DFT results

- Ir4HgTl3 (P4/mmm): LDA (remark: doubtful: it includes the strain energy of another functional's geometry) formation energy from the elements 0.55 eV atom⁻¹
- Ba3Mg3In2Ga (P-62m): HSE06 formation energy from the elements -0.28 eV atom⁻¹
- hexagonal Al<sub>4</sub>SiC<sub>4</sub>: r2SCAN V/N 11.2 Å³ per atom [experimental value: volume 11.20 Å³/atom (298 K, diffraction)]
- Al<sub>3</sub>N<sub>2</sub>As (I-4m2, no. 119): PET-OMAD-S (machine-learned potential) B<sub>0</sub> 136 GPa
- PSeF<sub>3</sub> (Pmn2<sub>1</sub>, no. 31), at 8 GPa: HSE06+BSE binding energy E<sub>b</sub> of the lowest-energy direct exciton 1.398 eV, E<sub>opt</sub> (first bright exciton) 3.523 eV, n at 589 nm including e–h interaction 1.841
- HgCd<sub>3</sub>Se<sub>2</sub>Te<sub>2</sub> (R3m, no. 160): Stillinger-Weber (force field) Voigt–Reuss–Hill shear modulus 22.24 GPa, Hill-averaged Young's modulus 57.66 GPa, elastic stiffness constant C<sub>11</sub> 78.48 GPa, elastic stiffness constant C<sub>12</sub> 31.95 GPa, elastic stiffness constant C<sub>13</sub> 30.11 GPa, elastic stiffness constant C<sub>33</sub> 83.39 GPa
- Y<sub>4</sub>Bi<sub>2</sub>Se<sub>9</sub> (P-1, no. 2), fixed Bi<sub>2</sub>Sb<sub>4</sub>Se<sub>9</sub> cell: rev-vdW-DF2 (remark: doubtful) effective mass of electrons 0.59 m_0
- Cd2In3MnS8 (R-3m), on the lattice of Mg2In3MnS8: r2SCAN total magnetic moment per atom 0.29 Bohr magnetons per atom
- Sr<sub>2</sub>NaAuO<sub>4</sub> (P4/mmm, no. 123): r2SCAN theoretical band gap E<sub>g</sub> 1.84 eV
- Be<sub>2</sub>Ag<sub>4</sub>SiGeS<sub>8</sub> (Amm2, no. 38): PET-MAD-S 1.6 (machine-learned potential) Voigt–Reuss–Hill shear modulus 27.19 GPa, Hill-averaged Young's modulus 71.89 GPa, Poisson's ratio ν<sub>H</sub> in the Hill approximation 0.322, longitudinal sound velocity v<sub>l</sub> (polycrystalline) 4.901 km s⁻¹, transverse sound velocity v<sub>t</sub> of the polycrystalline aggregate 2.511 km s⁻¹, Debye characteristic temperature from elastic data 311.6 K
- CaLaIr<sub>4</sub>As<sub>4</sub> (P4/mmm, no. 123), +3% (001) biaxial strain: HSE06 electronic density of states near the Fermi level (within about 0.2 eV) 0.356 states/eV per atom
- BaSr<sub>2</sub>Cu<sub>4</sub> (Immm, no. 71): r2SCAN ρ<sub>calc</sub> 5.041 g/cm^3, average nearest-neighbour interatomic distance 2.819 Å, lattice parameter a 4.377 Å, lattice parameter b 4.407 Å, cell length c 19.35 Å, mean first-shell distance at the Cu site 2.529 Å
- K<sub>3</sub>RhO<sub>4</sub> (I4/mmm, no. 139): r2SCAN formation energy from the elements -1.26 eV atom⁻¹
- C (R-3m), +0.5% uniaxial strain along [0001]: vdW-DF3-opt1 V/N 8.9 Å³ per atom [experimental value: unstrained C (Fd-3m): volume 5.67 Å³/atom (323 K, diffraction)]
- wurtzite magnesium selenide (P6<sub>3</sub>mc, no. 186), -2.25% axial strain along [11-20] at fixed cross-section: HSE06 effective mass of electrons 0.21 m_0
- YRu<sub>4</sub>Si<sub>6</sub> (I-42m, no. 121): PET-OMat-S (machine-learned potential) (remark: without LO-TO splitting) maximum zone-center phonon frequency (no LO-TO splitting) 447 1/cm
- MnNi<sub>6</sub> (C2/m, no. 12): HISS electronic density of states near the Fermi level (within about 0.2 eV) 0.234 states/eV per atom, degree of spin polarisation around E<sub>F</sub> -24.14 %, maximum local spin moment 4.059 μ_B
- C<sub>28</sub>H<sub>24</sub>N<sub>2</sub>O<sub>4</sub>Se<sub>4</sub> (P-1, no. 2): r2SCAN+D3(BJ) V/N 10.5 Å³ per atom
- Al<sub>3</sub>SiCP<sub>2</sub>N (Cm, no. 8): HSE06 V/N 14.7 Å³ per atom
- Co5AgAl6 (Cmmm): LDA (remark: doubtful: it includes the strain energy of another functional's geometry) formation energy from the elements -0.50 eV atom⁻¹
- TiZrTaSe6 (P3m1): optB88-vdW electronic density of states near the Fermi level (within about 0.2 eV) 0.395 states/eV per atom
- TiNiGe (P-62m, no. 189), -1.6% (10-10) biaxial strain: r2SCAN cell length c 3.639 Å, ρ<sub>calc</sub> 7.354 g/cm^3, average nearest-neighbour interatomic distance 2.438 Å, minimum first-shell distance around Ni 2.355 Å, distance from nickel to the furthest atom in its first coordination sphere 2.944 Å, out-of-plane strain normal to (10-10) 1.540 % [experimental value: unstrained TiNiGe (NiTiSi type, Pnma): density 7.11 g/cm³ (293 K, X-ray density, X-ray diffraction)]
- Cs3RbI4 (Im-3m): SCAN V/N 47.3 Å³ per atom
- In3Al2PSb4 (C2), -3% biaxial strain in the (001) plane: PBEsol V/N 28.9 Å³ per atom